{"compound": "HfSn2S3Se3", "system": "neutral S vacancy (next to 1 Hf and 2 Sn) in a sheet, 27-atom cell", "method": "HSE06 hybrid DFT", "computed widest gap near the Fermi level [eV]": 1.101}
{"compound": "WAlO4", "space_group": "C2/m, no. 12", "system": "point defect As(O) (site 3 of 3), 1/24 substitution", "method": "PBE0", "computed widest gap near the Fermi level [eV]": 1.707, "computed gap between filled and empty levels [eV]": 1.707, "net spin moment of the cell [μB]": 1, "largest spin moment on one atom [μB]": 0.228}
{"compound": "Cr2Ag2SbS6", "space_group": "C2/m, no. 12", "system": "point defect Mn(Cr), 1/6 substitution", "method": "HSE06 hybrid DFT", "computed widest gap near the Fermi level [eV]": 0.344, "computed gap between filled and empty levels [eV]": 0.344, "net spin moment of the cell [μB]": 16, "largest spin moment on one atom [μB]": 3.904}
{"compound": "ordered In0.375Ga0.625As", "space_group": "Fmm2, no. 42", "system": "point defect Vac(As)[0] (next to 4 Ga), 32-site supercell", "method": "HSE06 hybrid DFT", "computed widest gap near the Fermi level [eV]": 0.866, "computed gap between filled and empty levels [eV]": 0.000}
{"compound": "Hg2Zn2SeTe3", "space_group": "Pm", "system": "P substituting for Se (site 1 of 2), 1 in 4", "method": "HSE06 hybrid DFT", "computed widest gap near the Fermi level [eV]": 0.551, "computed gap between filled and empty levels [eV]": 0.000}
{"compound": "KMg4Bi3", "space_group": "P4/mmm, no. 123", "method": "DD-r2SCANH", "computed widest gap near the Fermi level [eV]": 1.070, "computed gap between filled and empty levels [eV]": 1.070}
{"compound": "Ba3Ti2MnO9", "space_group": "P-3m1, no. 164", "system": "point defect O(i)[0], 45-site supercell", "method": "r2SCAN0", "computed widest gap near the Fermi level [eV]": 3.660, "computed gap between filled and empty levels [eV]": 3.660, "net spin moment of the cell [μB]": 9, "largest spin moment on one atom [μB]": 2.811}
{"compound": "KNaMg2Bi2", "space_group": "P4mm", "method": "AM05", "computed widest gap near the Fermi level [eV]": 0.224, "computed gap between filled and empty levels [eV]": 0.224}
{"compound": "SiO2", "space_group": "Cmc2_1, no. 36", "system": "point defect F(O) (site 2 of 5), 1/16 substitution", "method": "DFT-LDA", "computed widest gap near the Fermi level [eV]": 4.314, "computed gap between filled and empty levels [eV]": 0.000, "measured": "undoped SiO2 (quartz, P3121): band gap = 9.0 eV (approximate)"}
{"compound": "Pb3CdS2Te2", "space_group": "Pm", "system": "In substituting for Pb (site 3 of 3), 8.33% In", "method": "HSE06 hybrid DFT", "computed widest gap near the Fermi level [eV]": 0.557, "computed gap between filled and empty levels [eV]": 0.000}
{"compound": "RbTlI2", "space_group": "R3m, no. 160", "method": "PBEsol+SOC", "computed widest gap near the Fermi level [eV]": 2.511, "computed gap between filled and empty levels [eV]": 2.511}
{"compound": "KBaVF6", "space_group": "P3m1, no. 156", "system": "point defect K(i)[0], 27-site supercell", "method": "HSE06 hybrid DFT", "computed widest gap near the Fermi level [eV]": 2.972, "computed gap between filled and empty levels [eV]": 0.174, "net spin moment of the cell [μB]": 7, "largest spin moment on one atom [μB]": 2.181}
{"compound": "BeZn4S3Te2", "space_group": "R3m", "system": "Ag substituting for Zn (site 3 of 4), 6.25% Ag", "method": "DFT (PBEsol)", "remark": "doubtful: the moment doesn't fit the electron count, so bands are partly filled on this k-mesh", "computed widest gap near the Fermi level [eV]": 0.207, "computed gap between filled and empty levels [eV]": 0.000}
{"compound": "gamma-InSe", "system": "point defect Cu(Se) (site 1 of 2), 1/14 substitution", "method": "HSE06 hybrid DFT", "computed widest gap near the Fermi level [eV]": 0.983, "computed gap between filled and empty levels [eV]": 0.000, "measured": "undoped InSe (R3m): band gap = 1.26 eV (300 K, Photoluminescence)"}
{"compound": "2H-ScCuO2", "space_group": "P6_3/mmc, no. 194", "system": "point defect Gd(Sc), 1/8 substitution", "method": "DFT (PBEsol)", "computed widest gap near the Fermi level [eV]": 2.212, "computed gap between filled and empty levels [eV]": 2.212, "measured": "undoped ScCuO2 (phase not stated): optical gap = 3.3 eV"}
{"compound": "ordered In0.5Ga0.5P0.75As0.25", "space_group": "Amm2, no. 38", "system": "point defect Ti(In), 1/8 substitution", "method": "HSE06 hybrid DFT", "remark": "doubtful", "computed widest gap near the Fermi level [eV]": 1.495}
{"compound": "BeAl6P2As5", "space_group": "C2, no. 5", "system": "small pair separation", "method": "HSE06 hybrid DFT", "remark": "doubtful: the cell, or its vacuum, may be too small for this result", "computed widest gap near the Fermi level [eV]": 1.600}
{"compound": "TiO2-II", "space_group": "Pbcn", "system": "Sc substituting for Ti, 1 in 16", "method": "HSE06 hybrid DFT", "computed widest gap near the Fermi level [eV]": 4.139, "computed gap between filled and empty levels [eV]": 0.000, "measured": "TiO2 (Pbcn): band gap = 3.18 eV (powder, nanostructure, valence-loss EELS and UV-VIS diffuse reflectance)"}
{"compound": "stibioclaudetite (SbAsO3)", "space_group": "P2_1/c, no. 14", "system": "point defect Pb(Sb), 1/8 substitution", "method": "HSE06+D3(BJ)", "computed widest gap near the Fermi level [eV]": 2.968, "computed gap between filled and empty levels [eV]": 1.111, "net spin moment of the cell [μB]": 1, "largest spin moment on one atom [μB]": 0.166}
{"compound": "ordered AlAs0.2Sb0.8", "space_group": "Imm2, no. 44", "system": "point defect Vac(Sb)[0] (site 1 of 2), 50-site supercell", "method": "DFT (PBEsol)", "remark": "doubtful: the moment doesn't fit the electron count, so bands are partly filled on this k-mesh", "computed widest gap near the Fermi level [eV]": 0.273, "computed gap between filled and empty levels [eV]": 0.000}
{"compound": "CdSiP2 chalcopyrite", "system": "point defect Pt(Cd), 1/10 substitution", "method": "HSE06 hybrid DFT", "computed widest gap near the Fermi level [eV]": 1.150, "computed gap between filled and empty levels [eV]": 1.150, "measured": "undoped CdSiP2 (chalcopyrite, I-42d): band gap = 2.2 eV (0 K)"}
{"compound": "ordered PbS0.6Se0.4", "space_group": "Fmmm, no. 69", "system": "point defect P(S) (site 1 of 2), 1/9 substitution", "method": "HSE06 hybrid DFT", "computed widest gap near the Fermi level [eV]": 0.581, "computed gap between filled and empty levels [eV]": 0.000}
{"compound": "ordered In0.5Ga1.5Se2Te", "space_group": "Cm, no. 8", "system": "point defect F(i)[0], 30-site supercell", "method": "HSE06 hybrid DFT", "computed widest gap near the Fermi level [eV]": 1.425, "computed gap between filled and empty levels [eV]": 0.000}
{"compound": "CrOCl", "system": "sheet", "method": "HSE06 hybrid DFT", "computed widest gap near the Fermi level [eV]": 3.401, "computed gap between filled and empty levels [eV]": 3.401, "largest spin moment on one atom [μB]": 2.911}